First-principles data

HfNbC2 (P-6m2); r²SCAN; lowest q = 0 optical phonon frequency ν$_{opt}$ (minus sign if imaginary): 205.5 cm-1; basal-plane resistivity due to electron-phonon scattering at room temperature: 36.41 micro-ohm cm; phonon-limited resistivity along the c axis at room temperature: 9.796 micro-ohm cm; electron-phonon coupling constant λ: 0.455; electron mean free path λ (300 K): 8.369 nm
FeMn2Pt2Ni4 (Immm); PBEsol+SOC (remark: not the ground state); density of states N(E) averaged over approximately E$_F$ ± 0.4 eV: 1.368 states/eV per atom; maximum site-projected spin moment: 2.879 μB; maximum on-site orbital magnetic moment (absolute value): 0.067 μB
Mg$_2$CdZn$_3$Te$_6$ (P3m1, trigonal), +0.8% biaxial strain in the (0001) plane; PET-OMat-S (machine-learned potential); cell volume per atom: 32.6 Å3/atom
MgAg$_2$ZrSe$_4$ (I$\bar{4}$2m, tetragonal); TASK; electron effective mass m*: 0.69 m0
TiCo$_2$Al$_2$ (I4/mmm, tetragonal), at 2 GPa; PBEsol+DMFT; calculated band gap: 0.00 eV
TiHfCu$_2$Ge$_4$ (P4mm, tetragonal); GGA-PBEsol; ρ(300 K): 26.5 micro-ohm cm
AgGaS$_2$ (R3m, rhombohedral); vdW-DF3-opt1; cell volume per atom: 18.8 Å3/atom; vs experiment: AgGaS2 (I-42d): volume 21.30 Å³/atom (diffraction)
Hf2Nb2C3N (Pmmm); r²SCAN+SOC; density of states N(E) averaged over approximately E$_F$ ± 0.2 eV: 0.226 states/eV per atom